When the (11-20) InGa2AlAs4 surface (R3m) (6.2 Å film) is calculated with GGA-PBE, the calculated band gap is 0.41 eV.
We ran HSE on ScInN2 (R-3m) and found that its calculated band gap is 3.12 eV.
We ran HSE06@PBE on the (111) PbF2 surface (Fm-3m) (6.8 Å film) and found that its calculated band gap is 5.70 eV. When bulk PbF2 (cubic, Fm-3m) is measured, the band gap is 5.0 eV.
When Be2Zn3S2Te3 (Cm) is calculated with GGA-PBEsol, the calculated band gap is 0.42 eV.
When the (110) sphalerite-type CdSe surface (4.4 Å film) is calculated with HSE06@PBE, the calculated band gap is 2.68 eV. In experiments on bulk CdSe (zincblende, F-43m), the band gap is 1.7 eV (300 K).
When Ta4AsP3 (C2) is calculated with GGA-PBE, the calculated band gap is 0.00 eV.
We ran HSE06@PBE on the (110) surface of MgO (Fm-3m) (11.9 Å film) and found that its calculated band gap is 3.72 eV. In the lab, bulk MgO (rock-salt, Fm-3m) shows a band gap of 7.8 eV (approximate).
When the (11-20) GaAlO3 surface (R-3) (9.9 Å film) is calculated with HSE06@PBE, the calculated band gap is 3.88 eV. When GaAlO3 (alloy, R-3c) is measured, the band gap is 6.45 eV (film, XPS energy-loss onset).
We ran GGA-PBEsol on the (110) C surface (Fd-3m) (7.5 Å film, hydrogen-capped) and found that its calculated band gap is 2.18 eV. Measurements on bulk C (diamond, Fd-3m) find a band gap of 5.47 eV.
We ran HSE on the (100) HfTiO4 surface (I-4m2) (5.9 Å film) and found that its calculated band gap is 4.12 eV. In the lab, HfTiO4 (orthorhombic, Pbcn) shows an optical gap of 3.42 eV (film, annealed, indirect allowed transition, XPS Hf:Ti 0.38:0.62, optical absorption).
We ran GGA-PBEsol on a free-standing 2D crystal of Pt3S3Te2Se and found that its calculated band gap is 1.08 eV.
We ran HSE06@PBE on In3Se2S (Cm) and found that its calculated band gap is 1.02 eV.